At the PBE0-D3(BJ)/SMD//B3LYP-D4 with no outer waters and a literature proton hydration energy level, the aqueous equilibrium [Y(OH)2(H2O)5]⁺ ⇌ [Y(OH)3(H2O)4] + H⁺ (remark: the same calculation in ωB97M-V/SMD missed its lab check; the method's mean absolute error on like measurements is 4.1 log units) shows a pKa (25 °C) of 14.2. According to r²SCAN ΔSCF, a H–O defect pair (H(i)–O(S)) in molybdenite (MoS2) (space group P63/mmc, hexagonal) (2H polytype, at the measured lattice, charge +1, atom: O with 1 H at 0.98 Å, 3 Mo at 2.17 Å and 1 S at 2.76 Å, part of the defect) (remark: such values missed their lab check) has an O 1s XPS chemical shift vs. O on the S site (q = 0) of 2.87 eV, an initial-state component of the O 1s XPS chemical shift, referenced to oxygen substituting for sulfur in the 0 charge state of 1.91 eV and a final-state component of the O 1s CLS (vs. O_S with q = 0) of 0.96 eV. According to PBEsol at r²SCAN's lattice, interstitial H in β-Si3N4 (space group P63/m) (charge +1, C3 symmetry, local vibrational mode: the 2nd highest of 3, a bend or wag of H across its bond to N, 2-fold degenerate) has a harmonic wavenumber of 1353 cm⁻¹. In experiments on Pd2YSi2 (I4/mmm), a = 4.128, c = 9.857 Å (powder, X-ray diffraction). At the RPBE level, Pd2YSi2 (space group I4/mmm, tetragonal) shows a lattice parameter along the a axis of 4.1858 angstrom and a unit-cell edge length c of 10.040 angstrom. At the TASK on r²SCAN geometries level, SiGe (space group F-43m) doped with P to 1.5×10²¹ cm⁻³ (6.25% substitution of Ge) (ordered alloy, periodic dopants in charge state q = 0, undoped lattice parameters from r2SCAN, w/o SOC) (remark: not checked against measurements; the sampled k-points may miss some valleys) shows a Fermi energy measured from the bottom of the conduction band in the dopant-free host with as many added electrons and a uniform neutralizing background of 0.376 eV. At the transition-state theory on ωB97M-V//r²SCAN+rVV10 level, the reaction O-[C3H9Si]* + MoO2Cl2 → O-MoOCl2(O[C3H9Si])* at a full inhibitor layer of (dimethylamino)trimethylsilane (bound by SiMe3(NMe2) + H* → SiC3H9* + C2H7N; 0.7 per nm²) on methylated a-SiO2 (SiOCH model) with 2.8 Si-CH3 and 1.4 OH per nm² (1.45 nm² periodic slab, gas held at 10 Pa) (remark: not checked against measurements; one patch of a glass that a learned potential made; the slab may have a lower form; with estimated vibrations) shows a log k (base 10, k in s⁻¹) for the surface reaction from the adsorbed state at 400 °C of -0.5. At the r²SCAN+rVV10 level, the band of the antisymmetric C-H stretch of CH3 bonded to O (the lower in wavenumber of 2 such; 2 modes per cell) at the reacting site after the step Si-H* + Si(nPr)(OMe)3 → Si-Si(nPr)(OMe)2* + MeOH on Si(100)-(2×1), with one H on each dimer atom (1.2 nm² cell) (remark: the product may have lower forms) shows a mean bond distance of the stretching bonds of 1.096 angstrom and a Cartesian interatomic force constant along the bond of 28.9 eV/Å². At the r²SCAN with HSE06 band edges level, a Ni interstitial in ordered In0.125Al0.875N (space group Cm, monoclinic) (alloy with ordered site occupancies) (remark: a lower state may be missing; such peaks were too low in GaN) shows an emission peak energy for radiative electron capture in charge state +2 of 1.51 eV. At the PBEsol at r²SCAN's lattice level, an In–C defect pair (In(Hf)–C(O)) in baddeleyite-type HfO2 (charge +3, at a 3-fold site of O, C1 symmetry, local vibrational mode: the 2nd highest of 3) (remark: its lab check passed, but had no case like this; the structure may be metastable in r2SCAN) shows a harmonic wavenumber of 956 cm⁻¹. According to ωB97X-D3(BJ), the transition state for the gas-phase protolysis reaction MoOF4 + HCl → MoOClF3 + HF (singlet-state reaction) has an absolute value of the imaginary frequency of 445 cm⁻¹ and a net Hirshfeld charge on the first reactant moiety of 0.07 e. According to HSE06 on r²SCAN geometries, an H atom (neighbours Zn at 1.74 Å (which has 4 O), In at 2.12 Å (4 O); nearest O at 2.25 and 2.40 Å; H at 2.13 Å) with the most spin in its sphere at an O vacancy holding two H (charge +1; as two H on metals; the missing O was bonded to 2 In, 1 Ga and 1 Zn; nearest metals In at 2.1 Å, Zn at 2.2 Å, Ga at 2.3 Å, In at 2.7 Å and Zn at 3.1 Å) in glassy InGaZnO4 (remark: a learned potential made the glass; the structure isn't a minimum in HSE06; this form is never the stable one in HSE06) has an A_iso(¹H) of 949 MHz, a principal value of A(¹H) with the smallest magnitude of 945 MHz, a ¹H hyperfine coupling tensor principal component (intermediate in magnitude) of 947 MHz and a principal value of A(¹H) with the largest magnitude of 953 MHz. According to PBE0-D3(BJ)/SMD//B3LYP-D4, the aqueous cleavage of the Ge-O bond of Ge(OH)3-OH by HF2⁻ (3 further explicit waters, etchant at 1 mol/L, associative path) (remark: this method missed its lab check) has a Gibbs energy change ΔG for forming the prereaction complex from the separated reactants at 25 °C of 6.6 kJ mol⁻¹, a ΔG‡(TS1) vs. separated reactants (Ge–F formation, 25 °C) of 30.4 kJ mol⁻¹, a G(first intermediate, adduct) − G(separated reactants) at 25 °C of 12.5 kJ mol⁻¹, a free energy of the second transition state (2 hydrogen transfers) with respect to the isolated reactants at 25 °C of 21.1 kJ mol⁻¹, a ΔG of the second intermediate vs. separated reactants (adduct, 25 °C) of 16.0 kJ mol⁻¹ and a Gibbs free energy of TS3 (Ge-O bond cleavage) relative to the separated reactants at 25 °C of 25.2 kJ mol⁻¹. At the HISS level, an O vacancy with added H and OH near the interface of amorphous SiO2 on amorphous InGaZnO4 (model 2) (5.7 Å into the a-SiO2 from interface 1) (remark: one site in one model; a lower structure may be missing; not checked against measurements) shows a binding energy (positive if bound) relative to a free H atom and a free OH radical (charge 0 before and after) of 7.05 eV, a binding energy (positive if bound) relative to a free H atom and a free OH radical (Fermi level at the VBM of amorphous InGaZnO4) of 2.84 eV, a binding energy (positive if bound) relative to a free H atom and a free OH radical (Fermi level at mid-gap of amorphous InGaZnO4) of 6.40 eV and a binding energy (positive if bound) relative to a free H atom and a free OH radical (Fermi level at the CBM of amorphous InGaZnO4) of 7.05 eV. According to r²SCAN-D4//ωB97X-D3(BJ), the gas-phase dissociative ionization e⁻ + Al(NMe2)2 → Al(NMe2) + NMe2⁺ + 2 e⁻ (remark: not checked against measurements; a ground state's spin is unsure; the ion is taken intact, though it has a lower isomer) has a thermochemical threshold at 0 K of 10.67 eV. At the optB88-vdW//rev-vdW-DF2 level, SiI* + H* → HI* + Si* on an Si-terminated NbSi2(10-12) slab (remark: the same calculation in rev-vdW-DF2 missed its lab check; a pose with a barely broken bond is lower; the saddle is mainly another motion than the bond's breaking) shows an activation energy Ea (reference: reactants adsorbed separately) of 1.96 eV. At the DFT-HSE06 level, P42/nmc tetragonal Hf0.5Zr0.5O2, Co on 6.25% of cation sites, compensating O vacancies on 3.12% of O sites (zero external stress, random alloy modelled by one Hf15Zr15Co2O62 SQS) (remark: not checked against measurements; the tetragonal cell is distorted, and is tetragonal only on average) shows an orientationally averaged ε∞ of 4.52.